Calculations on In$_3$PAs$_2$ (space group I-4m2) with PET-OMAD-S (machine-learned potential) yield a formation energy of -0.20 eV per atom.

With PW91, we obtain for ordered Ta$_{0.5}$Nb$_{0.5}$As$_{0.5}$P$_{0.5}$ (space group Imm2) (biaxially strained by -3.6% in the (010) plane) a density of states N(E) averaged over approximately E$_F$ ± 0.2 eV of 0.136 states/eV per atom.

Calculations on Cu$_2$InScO$_4$ (space group P-3m1) with DFT-PBE yield a formation energy of -1.74 eV per atom.

With RPBE+SOC, we obtain for TaGe (space group F-43m) a density of states N(E) averaged over approximately E$_F$ ± 0.2 eV of 0.824 states/eV per atom and an avg. Fermi velocity v$_F$ of 3.642 10⁵ m/s.

With DFT-PBE, we obtain for a nanosheet of NbMoSe$_4$ a density of states N(E) averaged over approximately E$_F$ ± 0.2 eV of 0.641 states/eV per atom.

With DFT-PBEsol, we obtain for GeSc$_2$Te$_4$ (space group I-4m2) an atomic volume of 28.0 Å^3/atom.

Calculations on Ni$_2$Cu$_3$Co$_3$ (space group P-6m2) with DFT-PBE yield a magnetic moment per atom of 0.80 μB per atom.

Calculations on HfSi2N4 (space group Cc) (-2.4% uniaxial strain along [100]) with DFT-PBE yield an atomic volume of 10.8 Å^3/atom.

Calculations on a nanosheet of chromium(III) chloride (+1% in-plane biaxial strain) with DFT (LDA) yield a calculated E$_g$ of 1.53 eV.

With DFT-PBEsol, we obtain for FeCu$_3$ (space group P4/mmm) (biaxially strained by +2.4% in the (001) plane) a density of states N(E) averaged over approximately E$_F$ ± 0.4 eV of 1.073 states/eV per atom, a largest on-site spin moment of 2.708 μB, an energy difference ΔE with respect to the unstrained lattice of 6.481 meV/atom and an average in-plane stress (tensile positive) of 3.159 GPa.

With PBE0, we obtain for K$_3$ClI$_2$ (space group P-3m1) a calculated E$_g$^dir of 5.507 eV.

With DFT-PBE, we obtain for Ta$_2$Co$_3$P (space group P6$_3$/mmc) an atomic volume of 12.5 Å^3/atom.

Calculations on Ta$_2$Ru$_3$Al$_3$ (space group Pmmm) with PET-OMat-S (machine-learned potential) yield an atomic volume of 15.2 Å^3/atom.

Calculations on a sheet of SnSeTe (on the lattice of MoSeTe) with PW91 yield a density of states N(E) averaged over approximately E$_F$ ± 0.2 eV of 0.489 states/eV per atom.

Calculations on ordered Sn$_{0.2}$Si$_{0.3}$Ge$_{0.5}$ (space group R3m) (biaxially strained by -0.75% in the (11-20) plane) with DFT-PBE yield an atomic volume of 24.7 Å^3/atom.

Calculations on SnCdO$_2$ (space group P4mm) (lattice parameters set to SnZnO$_2$ values) with DFT (LDA) yield a calculated E$_g$ of 0.34 eV.

With DFT-PBE, we obtain for Sm$_9$Co$_5$Si$_8$ (space group Immm) a formation energy of -0.63 eV per atom.

When unstrained In2S3 (β, I41/amd) is measured, the smallest direct gap is 2.03 eV (300 K, optical). Calculations on ε-indium sulfide (biaxially strained by +1.6% in the (0001) plane) with DFT-PBE (remark: doubtful: the gap is so narrow that the bands may be crossed or inverted) yield a calculated E$_g$^dir of 0.332 eV.

As measured, unstrained HgS (phase not stated) has a bulk modulus of 68.6 GPa. With DFT-PBEsol, we obtain for rock-salt mercury sulfide (space group Fm-3m) (lattice parameters set to CdS values) a bulk modulus B$_0$ of 97 GPa.

Calculations on CoAgCu (space group P3m1) (+4.5% shear deformation between [11-20] and [0001]) with DFT-PBEsol yield a mean NN distance of 2.509 Å, a shortest Ag–neighbor distance in the first coordination shell of 2.639 Å and a maximum distance from Ag to its first-shell neighbors of 2.785 Å.

In the lab, unstrained PtBi2 (Pa-3) shows a volume of 25.08 Å³/atom (diffraction). Calculations on trigonal platinum dibismuthide (space group P31m) (biaxially strained by -3% in the (0001) plane) with DFT-PBEsol yield an atomic volume of 25.0 Å^3/atom.

With MACE-MPA-0+D3(BJ) (machine-learned potential), we obtain for ordered Ga$_{0.5}$Al$_{1.5}$O$_3$ (space group R-3) (R-3 chemical order, 50% hetero-pairs) a configurational energy (R3 ordering taken as zero) of 3.478 meV/atom.

With DFT-PBEsol, we obtain for low quartz (silica) ((0001) in-plane biaxial strain of +3.6%, no out-of-plane cell relaxation) a mean NN distance of 1.622 Å, a shortest O–neighbor distance in the first coordination shell of 1.622 Å and a maximum distance from O to its first-shell neighbors of 1.624 Å.

Calculations on TiNb$_2$TaC$_4$ (space group P2/m) (uniaxial [010] strain of +1.2%) with DFT-r2SCAN yield a density of states N(E) averaged over approximately E$_F$ ± 0.2 eV of 0.337 states/eV per atom, an energy difference ΔE with respect to the unstrained lattice of 2.514 meV/atom and a uniaxial stress (tension positive) of 5.975 GPa.